Q: What does DFT-r2SCAN give for a neutral Te-site vacancy (site 5 of 6) in Cd₆MgSeTe₆ (R3m) (periodic cell with 42 atoms)?
A: The calculated widest gap in the density of states around E_F is 1.123 eV and the calculated E_LUMO − E_HOMO is 1.123 eV.

Q: What does BLYP give for Ba₂CaS₃ (P3̄m1)?
A: The calculated widest gap in the density of states around E_F is 2.220 eV and the calculated E_LUMO − E_HOMO is 2.220 eV.

Q: What does DD-r2SCANH give for tetradymite-type Bi2Te2Se (R-3m)?
A: The calculated widest gap in the density of states around E_F is 0.747 eV and the calculated E_LUMO − E_HOMO is 0.747 eV.
Experiment gives it a band gap of 0.3 eV (kawazulite, rhombohedral tetradymite-type, single crystal, 295 K, infrared reflectance with Kramers-Kronig analysis).

Q: What does MS-PBEl give for CaMn₂O₆Sn (R3)?
A: The calculated widest gap in the density of states around E_F is 0.688 eV and the calculated E_LUMO − E_HOMO is 0.539 eV.

Task: estimate the DFT-HSE06 result for substitutional Ga on the Ge site (site 1 of 2) in BeCdGe₂P₄ (I4̄) (1 in every 10 substituted).
Answer: calculated widest gap in the density of states around E_F 1.733 eV and calculated E_LUMO − E_HOMO 0.000 eV

Task: estimate the DD-RSH-CAM result for a neutral Cd-site vacancy (site 2 of 3) in Cd₆S₅Se (P31m) (periodic cell with 36 atoms).
Answer: calculated widest gap in the density of states around E_F 1.493 eV and maximum atom-resolved spin moment 0.462 Bohr magnetons

Task: estimate the DFT-r2SCAN result for a neutral O-site vacancy (site 2 of 2) in Mg₅NiO₆ (C2/m) (periodic cell with 36 atoms).
Answer: calculated widest gap in the density of states around E_F 1.556 eV and calculated E_LUMO − E_HOMO 0.949 eV

Q: What does AM05 give for Ta2O5 (Cmmm)?
A: The calculated widest gap in the density of states around E_F is 2.010 eV and the calculated E_LUMO − E_HOMO is 2.010 eV.
Experimentally, Ta2O5 (phase not stated) has a band gap of 4.0 eV (n-type).

Q: What does DFT-HSE06 give for Si₁₁Sn (Pm)?
A: The calculated widest gap in the density of states around E_F is 0.842 eV and the calculated E_LUMO − E_HOMO is 0.842 eV.

Q: What does DFT-HSE06 give for rocksalt InN?
A: The calculated widest gap in the density of states around E_F is 1.067 eV and the calculated E_LUMO − E_HOMO is 1.067 eV.
In experiments on InN (phase not stated), the band gap is 0.7 eV (approximate, revised value).

Q: What does HSEsol give for C₃Ge₃Si₂ (Fmm2)?
A: The calculated widest gap in the density of states around E_F is 0.832 eV and the calculated E_LUMO − E_HOMO is 0.832 eV.

Q: What does PBEsol+D3(BJ) give for a neutral Sn-on-Ge antisite defect (site 2 of 2) in ordered Sn₀.₅Ge₂.₅N₄ (I4̄) (periodic cell with 28 atoms)?
A: The calculated widest gap in the density of states around E_F is 1.386 eV and the calculated E_LUMO − E_HOMO is 1.386 eV.